CsKO (C2/m), (001) surface, 6.8 Å film by HSE06 hybrid DFT => calculated bandgap energy 1.48 eV
titanium diselenide (P63/mmc), ultrathin sheet, 3-layer stack by HSE12s => calculated bandgap energy 0.00 eV [observed: TiSe2 (single layer, (1x1) normal phase, P-3m1): band gap = 0.1 eV (monolayer, film, 300 K, ARPES)]
PdNi4 (C2/m) by r2SCAN meta-GGA => calculated bandgap energy 0.00 eV
Na3Cu3P2Se8 (P1) by HSE06 hybrid DFT => calculated bandgap energy 2.08 eV
CaFe3O4 (Pm-3m) by EV93 => calculated bandgap energy 0.00 eV
rubidium silver bismuth chloride(1 0 0) (I4/m), slab thickness = 11.0 Å by HSE06 hybrid DFT => calculated bandgap energy 3.11 eV
Cd2ZnS3(0 1 0) (Pmn21), slab thickness = 12.1 Å by HSE06 hybrid DFT => calculated bandgap energy 2.66 eV
Mg3La3Au2In(10-10) (P-62m), slab thickness = 13.1 Å by r2SCAN+SOC => calculated bandgap energy 0.00 eV
Ba2In3Bi2(1 0 0) (C2/m), slab thickness = 11.5 Å by r2SCAN meta-GGA => calculated bandgap energy 0.00 eV
LiMgPdSn(1 1 0) (F-43m), slab thickness = 6.8 Å by r2SCAN meta-GGA => calculated bandgap energy 0.00 eV
MgSc2N(11-20) (P63/mmc), slab thickness = 6.4 Å by HSEsol => calculated bandgap energy 0.00 eV
RuAsS (P21) by LC-ωPBE => calculated bandgap energy 6.55 eV [observed: RuAsS (arsenopyrite type, P21/c): optical gap = 1.2 eV (298 K, approximate, diffuse reflectance)]
Hf3TaS2Te3Se3 (Pm) by rVV10 => calculated bandgap energy 0.00 eV
Ir2Ni (Pnma), (001) surface, 3.9 Å film by HSE06 hybrid DFT => calculated bandgap energy 0.00 eV
CaMg2PBi (P3m1) by HISS => calculated bandgap energy 1.44 eV
Cs2CrF6(1 1 0) (Fm-3m), slab thickness = 12.6 Å by N12-SX => calculated bandgap energy 2.96 eV
CaYPt4In2(11-20) (P-6m2), slab thickness = 6.8 Å by HSE12 => calculated bandgap energy 0.00 eV
PdPt3Ni6 (Pm) by HISS => calculated bandgap energy 0.00 eV
Co4As3PS4 (Cm) by HSE06 hybrid DFT => calculated bandgap energy 0.86 eV
CaSc2In3 (P4/mmm), (110) surface, 10.1 Å film by GGA-PBEsol => calculated bandgap energy 0.00 eV
Sr2SnSb2 (P4/mbm), (100) surface, 8.2 Å film by HSEsol+SOC => calculated bandgap energy 0.00 eV
GeBi2Se4 (R3m) by GW (G₀W₀@r2SCAN) => calculated bandgap energy 0.44 eV
PtAl3(0 1 0) (Pnma), slab thickness = 11.5 Å by HSE12s => calculated bandgap energy 0.00 eV
ordered Ba0.75Ca0.25Te0.75Se0.25 (Amm2) by HLE17 => calculated bandgap energy 2.43 eV